DFT results

We ran HSE06 on Fe₂O₇P₂ (#14) (remark: doubtful) and found that its theoretical largest E_g near the Fermi energy is 3.957 eV.
We ran r²SCAN on an Ir₅ScTi₄(101) slab (#123) (slab thickness = 8.7 Å) and found that its WF is 3.82 eV.
We ran PBEsol+DMFT on Co₆Fe₂Sc₅Zr₃ (#5) and found that its long-time d-shell moment in the paramagnet (maximum over sites) is 0.342 μ_B, its maximum instantaneous local moment of a d shell is 1.696 μ_B and its m*/m_band is 1.620.
We ran GGA-PBEsol on Be substituting for Pt in L10 CoPt (P4/mmm) (1 in 16) and found that its electronic DOS in a window of about ±0.4 eV centered on the Fermi energy is 1.176 states/eV per atom, its spin polarization near the Fermi level is -55.91 %, its total magnetic moment per cell is 34.19 μ_B and its maximum site-projected spin moment is 1.825 μ_B.
In experiments on AsSe (P21/c), the volume is 26.61 Å³/atom (diffraction). When AsSe (#225) is calculated with optB88-vdW, the V/N is 22.3 A^3/atom.
We ran r²SCAN on Au_{Fe} (site 1 of 2) in Fe₃Ni (#139) (sublattice concentration 1/27) and found that its energy of substitution is 0.40 eV.
When a sheet of Ga₅InS₄Se₂ (#8) (N = 2 layers) is calculated with HSE06+D3, the average nearest-neighbour interatomic distance is 2.379 angstrom, the geometric thickness (center to center of the outermost atoms) is 13.01 angstrom and the mean spacing of neighbouring layers is 8.104 angstrom.
We ran HSEsol on a CaCuLaNi(010) slab (#38) (slab thickness = 5.9 Å) (remark: doubtful: it includes the strain energy of another functional's geometry) and found that its E_surf is 1.01 J/m^2.
When neutral Mg_{Si} in a sheet of MgO₆Si₂Sn (calculated in a cell of 30 atoms) is calculated with LDA (remark: doubtful), the E_vac − E_CBM is 4.58 eV.
We ran r²SCAN on Ru_{Lu} in LuO₄V (#15) (sublattice concentration 1/4) and found that its total magnetic moment per cell is 1 μ_B and its maximum site-projected spin moment is 0.686 μ_B.
When FeMn₅ (#1) is calculated with SevenNet-l3i5 (machine-learned potential), the V/N is 10.6 A^3/atom.
We ran r²SCAN on an Al₆CuRu₃(010) slab (#38) (slab thickness = 8.7 Å) and found that its average nearest-neighbour interatomic distance is 2.508 angstrom, its vertical distance between the film's topmost and bottommost nuclei is 6.877 angstrom and its shortest interatomic distance is 2.406 angstrom.
When Ge₂MgSc₂ (#127) is calculated with GGA-PBEsol, the lowest optical-branch frequency at the BZ center (negative for an imaginary mode) is 133.3 cm-1.
We ran SevenNet-l3i5 (machine-learned potential) on Sn_{Ge} in LiNbO3-type GeO₃Zn (sublattice concentration 1/8) and found that its energy of substitution is 0.00 eV.
When Ta_{Ti} (15-fold site) in Co₇Nb₄Ti₂ (#160) (sublattice concentration 1/8) is calculated with r²SCAN (remark: doubtful: two programs disagree under PBEsol), the total magnetic moment per cell is 36.26 μ_B.
When neutral Srᵢ in Al₃InSr₂Zn₄ (#115) (relative to the pure elements, supercell of 30 atoms) is calculated with GGA-PBEsol (remark: doubtful), the E_f is 3.14 eV.